Calculations on CaZn3O4 (space group #38) with PW91 (remark: doubtful: it includes the strain energy of another functional's geometry) yield a configurational energy (I-42m ordering taken as zero) of 40.13 meV atom⁻¹.
With rev-vdW-DF2, we obtain for AlBN2 (space group #8) (at p = 12 GPa) an atomic volume of 8.8 A^3/atom.
With rigid-ion Morse (force field), we obtain for ordered Sr0.5Ca0.5SnO3 (space group #44) a G_VRH of 85.01 GPa, a VRH Young's modulus of 216.3 GPa, a ν (Hill average) of 0.272, an isotropic aggregate V_P of 6.774 km s⁻¹, a shear sound speed (polycrystalline) of 3.789 km s⁻¹ and a θ_D from elastic constants of 535.0 K.
Calculations on fluorite MgF2 (space group #225) with PET-MAD-S 1.6 (machine-learned potential) (remark: without LO-TO splitting) yield a highest-frequency Γ mode without LO–TO splitting of 414 cm^-1. When MgF2 (P42/mnm) is measured, the highest zone-centre phonon is 515 cm⁻¹ (polarized Raman scattering at room temperature).
Calculations on CaIrO3-type Ga2O3 (space group Cmcm) with HSE06@PBE yield a calculated lowest direct bandgap of 3.081 eV. Experiment gives Ga2O3 (β, monoclinic, C2/m) a smallest direct gap of 4.76 eV.
Calculations on Co2NiSi6 (space group Cmmm) with GFN1-xTB (tight binding) yield an atomic volume of 14.0 A^3/atom.
Calculations on Nb3MoS8 (space group #25) with LDA+SOC (remark: doubtful) yield an electronic density of states near the Fermi level (within about 0.4 eV) of 0.575 states/eV per atom.
With r2SCAN+rVV10, we obtain for Sr2NbSnO6 (space group #87) a calculated energy band gap of 0.00 eV.